formula; symmetry; case; theory; volume per atom [Å³/atom]; measured
tetragonal ordered SnS0.5Se0.5; #123; -; PET-OMat-S (machine-learned potential); 26.4; -
CsCl-type AuZn; -; -; r2SCAN; 15.8; volume = 15.58 Å³/atom (diffraction)
Te3MoO12; Pmm2; -; PBEsol; 13.7; -
K2SbNbO6; P4/mmm; -2.4% biaxial strain in the (001) plane; PET-OMAD-S (machine-learned potential); 12.2; -
monoclinic ordered Hf0.5Zr0.5O2; #7; +2.4% [010] uniaxial strain; PBE; 11.6; -
trigonal GaAl2As3; #156; -; PBEsol+D3(BJ); 22.4; -
Nb2PtS2Se4; P3m1; -; rev-vdW-DF2; 20.9; -
2H-tungsten diselenide; -; +2.4% (0001) biaxial strain; PET-OMat-S+D3(BJ) (machine-learned potential); 20.7; unstrained WSe2 (P63/mmc): volume = 20.26 Å³/atom (diffraction)